First-principles data

Within HSE, the point defect v_{Se}^{×} (site 2 of 4) in a sheet of ordered Hf0.75Ti0.25Se2 (periodic cell with 36 atoms) is found to have a calculated widest gap near the Fermi level of 1.146 eV and a calculated gap between filled and empty levels of 0.388 eV. Within BEEF-vdW, the point defect S_{As} (site 2 of 3) in Ga7P3As3Sb in Imm2 (substituted fraction x = 1/6) is found to have a calculated widest gap near the Fermi level of 0.392 eV and a calculated gap between filled and empty levels of 0.000 eV. Within DD-RSH-CAM, a neutral Li interstitial in BSeS in P-1 (36-atom cell) is found to have a calculated widest gap near the Fermi level of 2.200 eV, a calculated gap between filled and empty levels of 2.200 eV, a net spin moment of the cell of 1 μB and a largest spin moment on one atom of 0.214 μB. Within HSE, a neutral K interstitial in KLaGeSe4 in P21 (28-atom cell) is found to have a calculated widest gap near the Fermi level of 2.343 eV and a calculated gap between filled and empty levels of 0.000 eV. As measured, undoped Bi2Se3 (tetradymite, R-3m) has a band gap of 0.27 eV (298 K). Within r²SCAN, the point defect Pt_{Bi} in rhombohedral Bi2Se3 (substituted fraction x = 1/14) is found to have a calculated widest gap near the Fermi level of 0.603 eV and a calculated gap between filled and empty levels of 0.000 eV. Te substituting for Se (site 1 of 2) in Cu3PS2Se2 in Pmn21 (1 in 8) was studied in AK13, where its calculated widest gap near the Fermi level equals 0.876 eV and its calculated gap between filled and empty levels equals 0.876 eV. Bi substituting for Ge in K3H2GeNO3 in P-1 (1 in 4) was studied in HSE, where its calculated widest gap near the Fermi level equals 1.841 eV, its calculated gap between filled and empty levels equals 1.726 eV, its net spin moment of the cell equals 1 μB and its largest spin moment on one atom equals 0.253 μB. In the lab, La2MoO6 (I41/acd) shows an optical gap of 3.65 eV (at an unstated temperature, by reflection spectroscopy, on a powder). La2MoO6 in I4_1/acd was studied in HSE, where its calculated widest gap near the Fermi level equals 3.820 eV and its calculated gap between filled and empty levels equals 3.820 eV. Within PBE0-1/3, a neutral Os-on-Sb antisite in NbOsSb in F-43m (24-atom cell) (remark: doubtful: the moment doesn't fit the electron count, so bands are partly filled on this k-mesh) is found to have a calculated widest gap near the Fermi level of 0.236 eV, a calculated gap between filled and empty levels of 0.000 eV, a net spin moment of the cell of 1.25 μB and a largest spin moment on one atom of 0.888 μB. Experiment gives undoped BaGe7P12 (R-3) a band gap of 1.6 eV (powder, diffuse reflectance). Within r²SCAN, the point defect Sn_{Ge} (6-fold site) in BaGe7P12 in R-3 (substituted fraction x = 1/14) is found to have a calculated widest gap near the Fermi level of 1.325 eV and a calculated gap between filled and empty levels of 1.325 eV. Experimentally, SnO2 (Pbcn) has a band gap of 3.74 eV (film, optical transmission). alpha-PbO2-type SnO2 was studied in revPBE0, where its calculated widest gap near the Fermi level equals 3.885 eV and its calculated gap between filled and empty levels equals 3.885 eV. Within TASK, the point defect Sb_{Te} in TeSe2 in C2 (substituted fraction x = 1/8) is found to have a calculated widest gap near the Fermi level of 0.447 eV and a calculated gap between filled and empty levels of 0.000 eV. The point defect v_{O}^{×} (site 3 of 3) in Mg2CdSn3O6 in Cm (periodic cell with 48 atoms) was studied in HISS, where its calculated widest gap near the Fermi level equals 1.923 eV and its calculated gap between filled and empty levels equals 1.923 eV. Experiment gives undoped Al0.25Ga0.25In0.5P (alloy, F-43m) a band gap of 2.25 eV (disordered alloy, at direct-indirect crossover composition). The point defect Si_{P} (next to 2 Ga and 2 In) in In2GaAlP4 in Amm2 (substituted fraction x = 1/24) was studied in GGA-PBEsol, where its calculated widest gap near the Fermi level equals 1.023 eV and its calculated gap between filled and empty levels equals 0.000 eV. Within HSE, vanadium incorporated on the tungsten sublattice in Zr3WN6 in Cmc2_1 (substituted fraction x = 1/4) is found to have a calculated widest gap near the Fermi level of 2.331 eV and a calculated gap between filled and empty levels of 0.000 eV. Within HISS, the point defect Se_{Te} in Ag2CdSnTe4 in I-42m (substituted fraction x = 1/16) is found to have a calculated widest gap near the Fermi level of 0.933 eV and a calculated gap between filled and empty levels of 0.933 eV.